r²SCAN run on brookite TiO2 (Pbca) finished: cell volume per atom = 10.7 Å3/atom [expt.: volume = 10.72 Å³/atom (diffraction)]
PBEsol run on TiGe (F-43m, no. 216) finished: cell volume per atom = 23.9 Å3/atom
PBEsol run on LaHgGa (P-6m2) finished: cell volume per atom = 24.3 Å3/atom
PBEsol run on SnSi2 (Fm-3m, no. 225), at 3 GPa finished: cell volume per atom = 21.6 Å3/atom
PET-OMAD-S (machine-learned potential) run on GeSi3 (Pmm2), at 2 GPa finished: cell volume per atom = 20.1 Å3/atom
PBEsol run on PtMoSi (P-62m, no. 189), at 3 GPa finished: cell volume per atom = 14.3 Å3/atom
PBE run on Li3GaAs2Mo2O14 (P-1, no. 2) finished: cell volume per atom = 11.8 Å3/atom
MACE-MPA-0 (machine-learned potential) run on GaBP2 (P-4m2) finished: cell volume per atom = 15.6 Å3/atom
CHGNet 0.3.0 (machine-learned potential) run on Fe7Pd (Cmmm, no. 65), -1% uniaxial strain along [100] finished: cell volume per atom = 12.3 Å3/atom
PBEsol run on cubic perovskite PbTiO3 finished: cell volume per atom = 12.0 Å3/atom [expt.: PbTiO3 (P4mm): volume = 12.68 Å³/atom (298 K, diffraction)]
PBEsol run on Pt (Fm-3m, no. 225), at 4 GPa finished: cell volume per atom = 14.8 Å3/atom [expt.: Pt (Fm-3m) at ambient pressure: volume = 15.09 Å³/atom (diffraction)]
PBEsol run on GeTeO4 (Cmmm, no. 65) finished: cell volume per atom = 11.9 Å3/atom